compound	symmetry	case	theory	remark	result	experiment
ordered K2NaAlAs1.5P0.5	Cm	-	DFT-PBE	doubtful	harmonic mean of the directional hole effective masses 2.722 m_0	-
Ta2BP	R-3m	-	r2SCAN+rVV10	-	average volume per atom 14.0 Å3/atom	-
Cu2Ca3O4Cl2 (101) surface	I4/mmm	11.4 Å film	DFT-r2SCAN	-	vacuum work function 5.15 eV	-
double perovskite TiLa2MgO6	-	-	MACE-MPA-0 (machine-learned potential)	-	E_f -3.43 eV per atom	-
LaSbTe (100) surface	P4/nmm	8.7 Å film	DFT-PBE	-	VBM depth below vacuum 4.16 eV	-
In5Sb4Bi (100) surface	Imm2	9.3 Å film	DFT-PBEsol	-	VBM depth below vacuum 4.47 eV	-
ordered ZrSi0.5Ge0.5	P21/m	-	rev-vdW-DF2	-	computed energy band gap 0.00 eV	-
rocksalt tin telluride (001) surface	-	12.5 Å film	DFT-PBEsol	-	VBM depth below vacuum 3.96 eV	-
Cu2La (10-11) surface	P6/mmm	7.9 Å film	DFT-PBEsol	-	surface formation energy 1.04 J m⁻²	-
Sc3YB8	P6/mmm	-	DFT-r2SCAN	-	density 4.036 g/cc; mean nearest-neighbour (NN) spacing 2.058 Å; cell parameter a 6.373 Å; lattice parameter c 3.629 Å; average nearest-neighbor distance around Y (CN = 12) 2.615 Å; average nearest-neighbor distance around Sc (CN = 12) 2.574 Å	-
lanthanum yttrium oxide (LaYO3)	C2/m	(010) slab, 5.7 Å film	DFT-PBE	-	electron affinity χ 1.35 eV	-
ordered Mg0.5Zn0.5S0.5Se0.5	P3m1	-	DFT-r2SCAN	-	E_f -1.21 eV per atom	-
ZnPtCa2 (010) surface	Amm2	6.3 Å film	DFT-PBEsol	-	vacuum work function 3.30 eV	-
3R-MoSSe	-	nanosheet, 1 layer	SCAN	doubtful	electron affinity χ 3.66 eV	-
CrB-type calcium monosilicide (100) surface	Cmcm	4.5 Å film	DFT-PBEsol	-	surface formation energy 1.11 J m⁻²	-
GeBiSb3Te7	P3m1	-	DFT-r2SCAN	doubtful: it includes the strain energy of another functional's geometry	E_f -0.14 eV per atom	-
NbTa2N3	P-6	neutral Ta vacancy defect (6-fold site), 36-atom cell, from the pure elements	DFT (LDA)	-	defect formation energy 4.64 eV	-
ordered Ga0.8Al0.2As	Cm	-	SevenNet-0+D3(BJ) (machine-learned potential)	without LO-TO splitting	highest Γ-point phonon frequency 311 cm-1	-
GaCrO3	R3c	substitutional Ge impurity at the Ga site, 12.5% Ge	optB86b-vdW+U	-	net μ_spin per cell 25 Bohr magnetons; max. atomic spin moment ms 3.095 Bohr magnetons	-
Nb3As	Pm-3n	-	DFT-r2SCAN	-	average volume per atom 16.8 Å3/atom	Nb3As (P42/n): volume = 17.22 Å³/atom (diffraction)
rutile ruthenium dioxide (100) surface	-	11.2 Å film	DFT-PBEsol	-	DOS within ~0.2 eV of EF 0.590 states/eV per atom	-
Ga3CuLa	I4mm	neutral Ga vacancy defect (5-fold site), 25-atom cell	optB88-vdW	-	DOS within ~0.4 eV of EF 0.416 states/eV per atom	-
ordered In0.6Al0.4P	R3m	-	PET-MAD-S 1.6 (machine-learned potential)	-	elastic tensor component C44 31.86 GPa; polycrystalline Poisson's ratio ν (Hill average) 0.280; HV (empirical estimate) 5.489 GPa; longitudinal wave velocity of the polycrystalline aggregate 5.528 km s⁻¹; S-wave velocity of the polycrystalline material 3.054 km s⁻¹; Debye temperature ΘD from the average sound velocity 353.3 K	-
aluminum monoxycarbide (Al2CO)	R3m	(11-20) slab, 8.1 Å film	DFT-PBEsol	-	surface formation energy 1.46 J m⁻²	-
InNaF4 (11-20) surface	R-3m	3.9 Å film	DFT-PBE	-	electron affinity χ 3.70 eV	-
Pd6SiGe2	P-6	-	revPBE	doubtful: it includes the strain energy of another functional's geometry	ΔE_mix vs. P-62m Pd2Ge and P-62m Pd2Si 5.366 meV/atom	-
orthorhombic PtSi	Pnma	(001) surface, 11.8 Å film	DFT-PBEsol	-	surface formation energy 1.72 J m⁻²	-
MoP2	Cmc21	(010) surface, 22.5 Å film	DFT-PBEsol	-	vacuum work function 4.90 eV	-
Sn4As3P	Pm-3m	S substituting for P, 1 in 4	DFT-PBE	-	DOS within ~0.4 eV of EF 0.373 states/eV per atom	-
ordered Sr0.2Ca0.8	I4/m	-	DFT-PBEsol	doubtful: the average over energy may be far from the value at the Fermi level itself, and can even change the other way	DOS within ~0.4 eV of EF 1.203 states/eV per atom	-
BiZn2SbN4	I-4m2	-	DFT-PBEsol	-	E_f 0.51 eV per atom	-
CrB-type zirconium monosilicide	-	-	DFT-PBE	-	cell parameter a 3.777 Å; b lattice parameter 9.960 Å; lattice parameter c 3.768 Å; density 5.592 g/cc; mean nearest-neighbour (NN) spacing 2.599 Å; average nearest-neighbor distance around Zr (CN = 7) 2.798 Å	a = 3.752, b = 9.9, c = 3.749 Å (powder, Debye-Scherrer X-ray diffraction, on the paper's own axes); ZrSi (FeB type, Pnma): density = 5.65 g/cm³ (x-ray)